Simulation summary

Compound; Space group; Case; experiment; Functional; Result
CsSnI2Br; Imma; chemically ordered, Imma; -; GGA-PBEsol; "Hill shear modulus 8.81 GPa; Hill Young's modulus E_H 22.88 GPa; ΔE relative to the P4/mmm configuration 2.334 meV/atom; Poisson's ratio ν_H in the Hill approximation 0.299; polycrystalline P-wave velocity 2.620 km s⁻¹; v_t (polycrystal) 1.404 km s⁻¹"
Zr3MoN4; Cmmm; -; -; PET-OMat-S (machine-learned potential); "Hill shear modulus 112.9 GPa; Hill Young's modulus E_H 294.8 GPa; Poisson's ratio ν_H in the Hill approximation 0.306; polycrystalline P-wave velocity 7.279 km s⁻¹; v_t (polycrystal) 3.849 km s⁻¹; Debye temperature derived from elastic moduli 566.0 K"
Cs2LiLaF6; Fm-3m; -; -; SevenNet-0 (machine-learned potential); "Hill shear modulus 9.18 GPa; Hill Young's modulus E_H 25.19 GPa; c11 36.32 GPa; c12 31.06 GPa; c44 19.72 GPa; Poisson's ratio ν_H in the Hill approximation 0.372"
hafnium oxysulfide; P213; -; -; CHGNet 0.3.0 (machine-learned potential); "Hill shear modulus 20.37 GPa; Hill Young's modulus E_H 57.19 GPa; c11 111.9 GPa; c12 92.66 GPa; c44 33.47 GPa; Poisson's ratio ν_H in the Hill approximation 0.404"
Cd2ZnS3; Imm2; -; -; GGA-PBEsol; "Hill shear modulus 21.86 GPa; Hill Young's modulus E_H 59.11 GPa; Poisson's ratio ν_H in the Hill approximation 0.352; polycrystalline P-wave velocity 4.519 km s⁻¹; v_t (polycrystal) 2.158 km s⁻¹"
In2GaYN4; P3m1; -; -; PET-MAD-S 1.6 (machine-learned potential); "Hill shear modulus 49.33 GPa; Hill Young's modulus E_H 132.2 GPa; c11 210.6 GPa; c12 99.04 GPa; c13 96.47 GPa; c33 229.5 GPa"
MoTi2Al; Fm-3m; -; -; PET-OMat-S (machine-learned potential); "Hill shear modulus 46.57 GPa; Hill Young's modulus E_H 126.4 GPa; c11 191.9 GPa; c12 125.2 GPa; c44 58.24 GPa; Poisson's ratio ν_H in the Hill approximation 0.357"
Ta4CN; P-3; -; -; PET-MAD-S 1.6 (machine-learned potential); "Hill shear modulus 128.8 GPa; Hill Young's modulus E_H 330.1 GPa; ΔE relative to the P312 configuration -11.91 meV/atom; Poisson's ratio ν_H in the Hill approximation 0.281; polycrystalline P-wave velocity 5.255 km s⁻¹; v_t (polycrystal) 2.899 km s⁻¹"
Ca3AsBr3; Pm-3m; -; -; GGA-PBEsol; "Hill shear modulus 24.36 GPa; Hill Young's modulus E_H 60.16 GPa; c11 90.33 GPa; c12 11.58 GPa; c44 17.48 GPa"
Ga3AlN2P2; P3m1; -; -; PET-OMat-S (machine-learned potential); "Hill shear modulus 58.92 GPa; Hill Young's modulus E_H 148.9 GPa; c11 184.9 GPa; c12 62.39 GPa; c13 55.66 GPa; c33 232.3 GPa"
InAlP2; P3m1; on the lattice of GaAlP2; -; GGA-PBEsol; "Hill shear modulus 31.09 GPa; Hill Young's modulus E_H 85.89 GPa; c11 165.2 GPa; c12 105.5 GPa; c13 86.18 GPa"
cubic boron arsenide; F-43m; -; shear modulus 128 GPa (zinc blende, single crystal, from measured elastic constants), Young's modulus 388 GPa (cubic, single crystal); LDA; "Hill shear modulus 135.4 GPa; Hill Young's modulus E_H 309.0 GPa"
Al5Sb4Bi; R3m; -; -; PET-OMat-S+D3(BJ) (machine-learned potential); "Hill shear modulus 27.21 GPa; Hill Young's modulus E_H 69.43 GPa; c11 93.23 GPa; c12 33.87 GPa; c13 27.76 GPa; c33 99.91 GPa"
Zn4Te2SSe; P1; -; -; Stillinger-Weber (force field); "Hill shear modulus 32.78 GPa; Hill Young's modulus E_H 86.76 GPa; highest phonon frequency at q = 0 for the cell used in the calculation 415.3 1/cm; ΔE relative to the Amm2 configuration -1.570 meV/atom; Poisson's ratio ν_H in the Hill approximation 0.323; polycrystalline P-wave velocity 4.902 km s⁻¹"
Rb2SrBaBr6; P21/c; -; -; SevenNet-0 (machine-learned potential); "Hill shear modulus 5.19 GPa; Hill Young's modulus E_H 13.80 GPa"
In4Sb3P; P-43m; -; -; PET-OMAD-S (machine-learned potential); "Hill shear modulus 19.70 GPa; Hill Young's modulus E_H 51.89 GPa; c11 64.34 GPa; c12 38.63 GPa; c44 26.24 GPa; Poisson's ratio ν_H in the Hill approximation 0.317"